Computed values

[r2SCAN+rVV10] beta-MoB2 (space group R-3m): formation energy = -0.46 eV per atom [lab value: MoB2 (hexagonal, P6/mmm): formation enthalpy -96.2 kJ/mol, or -0.332 eV/atom (298 K)]
[r2SCAN+rVV10] tetragonal dimolybdenum boride: net magnetization = 0.00 Bohr magnetons per atom
[r2SCAN meta-GGA] tetragonal Ga2Mg2Ce (space group P4/mmm, tetragonal): crystal density = 4.87 g/cm³, energy above the convex hull of competing phases = 30 meV per atom, cohesion energy = 3.06 eV per atom, density of states at the Fermi level = 0.50 per eV per atom
[r2SCAN+rVV10] cubic ZnCu2Zr (space group Fm-3m, cubic), (331) slab: specific surface energy = 2.14 J/m^2
[r2SCAN meta-GGA] FeSi31 (space group I-43m), (310) surface, no spin (remark: may be polar): specific surface energy = 1.54 J/m^2
[HSE06 hybrid DFT] wurtzite aluminum nitride (space group P6_3mc, hexagonal): theoretical band-gap energy = 5.62 eV [lab value: band gap 6.2 eV (adamantine, 300 K)]
[r2SCAN+rVV10] ThCr2Si2-type Co2SrSi2, (001) slab, spin-unpolarized: vacuum work function = 1.96 eV
[r2SCAN+rVV10] trigonal AlBaGeH (space group P3m1, trigonal): crystal density = 4.65 g/cm³, energy above the convex hull of competing phases = -94 meV per atom, cohesion energy = 3.75 eV per atom
[r2SCAN meta-GGA] Zn16S15I (space group I-43m), no spin: cell volume per atom = 20.4 Å³ per atom
[r2SCAN+rVV10] orthorhombic RhCeSi2 (space group Cmcm, orthorhombic): crystal density = 6.82 g/cm³, energy above the convex hull of competing phases = 14 meV per atom, cohesion energy = 5.92 eV per atom, density of states at the Fermi level = 0.93 per eV per atom
[r2SCAN+rVV10] tetragonal Ir2SrGe2 (space group I4/mmm, tetragonal), (001) slab: vacuum work function = 1.77 eV
[r2SCAN+D4] trigonal YGeBr (space group P-3m1, trigonal): sliding energy barrier = 0.97 meV/Å^2, barrier height for layer gliding (at the higher-barrier gap where there are two) = 0.97 meV/Å^2
[HSE06 hybrid DFT] tetragonal CuCa15S16 (space group I4/mmm, tetragonal): cell volume per atom = 22.7 Å³ per atom
[r2SCAN meta-GGA] cubic Ga27As26P (space group F-43m, cubic): elastic shear modulus = 48 GPa, modulus of elasticity in tension = 118 GPa
[r2SCAN+rVV10] orthorhombic OsMo2B2 (space group Pnnm, orthorhombic), (010) slab: vacuum work function = 5.20 eV
[r2SCAN+rVV10] tetragonal Co2SrGe2 (space group I4/mmm, tetragonal): net magnetization = 0.00 Bohr magnetons per atom
[r2SCAN+rVV10] D022-scandium trialuminide: cell volume per atom = 17.5 Å³ per atom
[r2SCAN meta-GGA] tetragonal Ga2Mg2Ac (space group P4/mmm, tetragonal): cell volume per atom = 24.4 Å³ per atom
[r2SCAN meta-GGA] cubic InAu2Sc (space group Fm-3m, cubic), (331) slab: vacuum work function = 4.34 eV
[r2SCAN+rVV10] tetragonal Ir2SrSi2 (space group I4/mmm, tetragonal): cell volume per atom = 17.6 Å³ per atom
[r2SCAN+rVV10] D022 titanium trialuminide, (110) slab: vacuum work function = 4.23 eV
[r2SCAN+rVV10] trigonal YSiI (space group P-3m1, trigonal): energy cost of exfoliation per unit area (ΔE_exf) = 14.8 meV/Å^2
[HSE06 hybrid DFT] cubic Zn16AsS15 (space group I-43m, cubic): net magnetization = 0.00 Bohr magnetons per atom
[r2SCAN meta-GGA] cubic In2IrLi (space group Fm-3m, cubic): cell volume per atom = 17.0 Å³ per atom [lab value: volume 16.88 Å³/atom (diffraction)]
[r2SCAN meta-GGA] rhombohedral CuSr2O2Br (space group R-3m, rhombohedral): K0 = 53 GPa
[r2SCAN+D4] trigonal LaSiBr (space group P-3m1, trigonal): crystal density = 4.90 g/cm³, density of states at the Fermi level = 0.28 per eV per atom
[r2SCAN+rVV10] Ba2CuO2Br (space group R-3m), (10-14) surface: ionisation energy = 3.60 eV
[HSE06 with spin-orbit coupling] trigonal Ga15SbN16 (space group P3m1, trigonal): HSE06 band gap reduction due to spin-orbit coupling = 0.00 eV
[r2SCAN meta-GGA] cubic PdCa15S16 (space group Im-3m, cubic): cell volume per atom = 22.7 Å³ per atom
[r2SCAN meta-GGA] Heusler Ni2LiGe, (110) slab, spin-unpolarized: vacuum work function = 4.04 eV
[r2SCAN meta-GGA] cubic Ga27GeAs26 (space group F-43m, cubic): K0 = 72 GPa
[r2SCAN+rVV10] cubic PbTi3B (space group Pm-3m, cubic): net magnetization = 0.00 Bohr magnetons per atom